compound & symmetry & case & method & remark & result \\
\hline
orthorhombic perovskite LaYO$_{3}$ & - & site: Y & PBEsol ΔSCF, scaled to measurement & - & estimated position of the lowest-energy 4f–5d absorption of trivalent cerium 2.65 eV \\
Ga2 Li2 S4 Si1 Te2 & #122 & (001) slab & r2SCAN meta-GGA & - & specific surface energy 0.5 J/m^2 \\
K1 Li3 O10 Si4 & #12 & - & HSE06 hybrid DFT & - & calculated E$_{gap}$ 6.2 eV \\
C7 Hf2 Zr6 & #225 & - & r2SCAN meta-GGA & - & magnetization M 0.0 μB/atom \\
Ni1 Si2 Y1 & #63 & - & r2SCAN meta-GGA & - & E$_{f}$ -0.9 eV atom⁻¹ \\
Mg2Ir5AlB2 & P4/mbm & (311) surface & r2SCAN meta-GGA & - & specific surface energy 2.4 J/m^2 \\
Cu1 Mn1 S2 & #160 & - & r2SCAN meta-GGA & the magnetic order is undecided & largest local moment 3.91 μB; saturation magnetization 0.68 T; magnitude of the spin polarization at the Fermi level 99 %; min(E$_{non}$-FM) − E$_{FM}$ 1 meV per magnetic atom \\
Bi1 Ru4 Zr3 & #123 & (100) slab & RPBE & - & non-dissociative N$_{2}$ adsorption energy with the RPBE functional -0.89 eV \\
Ca2 N1 & #166 & (01-18) slab & r2SCAN+rVV10 & - & specific surface energy 0.9 J/m^2 \\
TlBa2InO5 & Ima2 & (010) surface & r2SCAN meta-GGA & - & specific surface energy 0.8 J/m^2 \\
Ca2 O5 Y2 & #63 & - & PBE0 & - & calculated direct band gap 5.93 eV; calculated E$_{g}$^SOC 5.84 eV; crystal density 4.42 g/cm³; energy relative to competing phases 60 meV atom⁻¹ \\
Cs1 Hf6 N12 Zr3 & #162 & - & r2SCAN meta-GGA & - & B$_{0}$ 67 GPa \\
Ni6Al2O9 & R-3 & - & HSE06 hybrid DFT & - & calculated E$_{gap}$ 5.0 eV \\
Os3 W1 Zr3 & #148 & (10-11) slab & r2SCAN meta-GGA & - & work function 3.4 eV \\
S8 Se5 Ta32 & #12 & - & r2SCAN+rVV10 & - & equilibrium morphology flatness 5.28; average surface energy γ$_{avg}$ of the Wulff particle 0.76 J/m^2 \\
Sc2SbS & Pnma & (102) surface & r2SCAN meta-GGA & - & specific surface energy 0.9 J/m^2 \\
coesite (SiO$_{2}$) & - & - & DD-r2SCANH & - & difference between the lowest direct and fundamental band gaps (E$_{dir}$ − E$_{g}$) in DD-r2SCANH 0.21 eV \\
Al4 Ge1 Pd3 & #166 & - & r2SCAN meta-GGA & - & magnetization M 0.0 μB/atom \\
Ag2 Cd1 S4 Sn1 & #82 & - & DD-r2SCANH with spin-orbit coupling & - & calculated E$_{gap}$ 1.7 eV \\
Cu3PSe3S & Cm & - & r2SCAN meta-GGA & - & magnetization M 0.0 μB/atom \\
MgScGaO4 & P2/m & - & r2SCAN meta-GGA & - & E$_{f}$ -3.0 eV atom⁻¹ \\
K2 Mo2 Nb4 O17 & #164 & (0001) slab & r2SCAN meta-GGA & - & ionization energy 8.0 eV \\
Ga1 I1 Mg1 O6 & #102 & - & r2SCAN+rVV10 & - & rigidity modulus 99 GPa; elastic modulus (E) 252 GPa \\
Sm$_{2}$(O$_{2}$)(SeO$_{3}$)$_{2}$·2H$_{2}$O & #14 & (100) slab & r2SCAN+rVV10 & - & specific surface energy 0.5 J/m^2 \\